Mn2Sb3O6Cl (P2/c): theory against experiment

Volume: calculated: r2SCAN+U+rVV10 16.65 Å³/atom | experiment: 16.91 Å³/atom (293 K, diffraction)